Simulation summary

At the rev-vdW-DF2 level, Pb3GeO4 (Cm) shows an energy of formation of -1.23 eV/atom.
At the PBE+U level, BiCo2AsO6 (Cmcm) shows an energy of formation of -1.56 eV/atom.
According to MACE-MPA-0 (machine-learned potential), SnNiCo2 (F-43m) has an energy of formation of 0.07 eV/atom.
At the GGA-PBE level, BiAlPd4Y4 (P4/m) shows an energy of formation of -0.85 eV/atom.
According to r2SCAN+D3(BJ), GaAl2B3N6 (Cm) (remark: doubtful: it includes the strain energy of another functional's geometry) has an energy of formation of -0.86 eV/atom.
According to DFT-LDA, Re2S3Se (P3m1) has an energy of formation of -0.50 eV/atom.
According to PET-OMat-S (machine-learned potential), MoAl2 (Fm-3m) has an energy of formation of 0.45 eV/atom.
According to PET-OMAD-S (machine-learned potential), BAl2P2As (Imm2) has an energy of formation of -0.33 eV/atom.
According to GGA-PBE, In2CuAsS2 (I-4m2) has an energy of formation of -0.37 eV/atom.
According to PET-OMat-S (machine-learned potential), Al5P4As (I-4) has an energy of formation of -0.60 eV/atom.
At the GGA-PBE level, TiSrO3 (R3m) shows an energy of formation of -3.12 eV/atom. When TiSrO3 (Pm-3m) is measured, the formation enthalpy is -1671 kJ/mol (298 K, Kubaschewski's thermochemical tables).
According to PBE+U, V2LiP2O8 (P2_1) has an energy of formation of -2.67 eV/atom.
At the TPSS level, Al3InO6 (Cm) (remark: doubtful: it includes the strain energy of another functional's geometry) shows an energy of formation of -2.60 eV/atom.
According to WC, In4CuNi (I422) has an energy of formation of -0.03 eV/atom.
At the DFT-LDA level, SnCdO2 (P4/nmm) shows an energy of formation of -1.22 eV/atom.
At the PET-OMat-S (machine-learned potential) level, W3MoSe3Te5 (Pm) (remark: doubtful: it includes the strain energy of another functional's geometry) shows an energy of formation of -0.26 eV/atom.
At the PET-OMat-S (machine-learned potential) level, ZrTaSi2 (P4/mmm) shows an energy of formation of -0.38 eV/atom.
At the SevenNet-l3i5 (machine-learned potential) level, β-Sn3N4 (P63/m) shows an energy of formation of 0.26 eV/atom.
At the PET-OMAD-S (machine-learned potential) level, GaInS2 (P-6m2) (remark: doubtful: it includes the strain energy of another functional's geometry) shows an energy of formation of -0.57 eV/atom.
At the GGA-PBE level, SiPb (P6_3mc) shows an energy of formation of 0.44 eV/atom.
At the optB86b-vdW level, Ni2Pt2GeSi3 (P4mm) (remark: doubtful: it includes the strain energy of another functional's geometry) shows an energy of formation of -0.39 eV/atom.
According to DFT-LDA, ScBN2 (P3m1) (remark: doubtful: it includes the strain energy of another functional's geometry) has an energy of formation of -1.02 eV/atom.
According to PET-MAD-S 1.6 (machine-learned potential), Cd2SSe (Pmc21) (Pmc21 order with 25% unlike pairs) has an energy of formation of -0.79 eV/atom.
At the rev-vdW-DF2 level, SnGe7 (Pmm2) (remark: doubtful: it includes the strain energy of another functional's geometry) shows an energy of formation of 0.05 eV/atom.
At the MACE-MPA-0 (machine-learned potential) level, Fe8CN (Fm-3m) shows an energy of formation of 0.02 eV/atom.
At the GGA-PBE level, Li6SiMoO8 (Pm) shows an energy of formation of -2.33 eV/atom.
At the r2SCAN meta-GGA level, Al3GaAs3Sb (Ima2) (remark: doubtful: it includes the strain energy of another functional's geometry) shows an energy of formation of -0.47 eV/atom.
At the DFT-LDA level, SnZrTe4 (P2/m) shows an energy of formation of -0.47 eV/atom.
At the DFT-LDA level, V2ScN2Br (P-6m2) (remark: doubtful: it includes the strain energy of another functional's geometry) shows an energy of formation of -1.27 eV/atom.
According to MACE-MPA-0 (machine-learned potential), Mg4Se3S5 (P1) has an energy of formation of -0.78 eV/atom.
At the PET-MAD-S 1.6 (machine-learned potential) level, Ag2Cs3Cl5 (P4/mmm) shows an energy of formation of -1.46 eV/atom.
According to MACE-MPA-0 (machine-learned potential), Al2Ti8C3N3 (P-3m1) has an energy of formation of -1.17 eV/atom.